DFT results

Formula; Symmetry; Case; Functional; Remark; Result; experiment
antifluorite dimagnesium stannide; -; at 3 GPa; LDA; -; atomic volume 23.6 Å³/atom; Mg2Sn (Fm-3m) at ambient pressure: volume 25.73 Å³/atom (diffraction)
VMnB; Fmmm; -; PBE; -; magnetic moment 0.15 Bohr magnetons per atom; -
Li2PdH2; I4/mmm, tetragonal; -; rSCAN; -; DOS near EF (about ±0.2 eV) 0.074 states/eV per atom; -
CsRbCl2; P-3m1, trigonal; -; PBE; doubtful; hole conductivity effective mass (directional harmonic mean) 2.311 mₑ; -
SnSSe; -; ultrathin sheet; HSE06@PBE; -; electron affinity (EA) 4.96 eV; -
titanium monoarsenide (TiAs); P63/mmc, hexagonal; -; PBEsol; -; DOS near EF (about ±0.2 eV) 0.464 states/eV per atom; -
SnHf3O8; P3m1, trigonal; +1.5% biaxial strain in the (0001) plane; SCAN; -; me* 1.04 mₑ; -
Ga3N2Sb; P3m1, trigonal; -; LDA; doubtful; DOS near EF (about ±0.4 eV) 0.216 states/eV per atom; -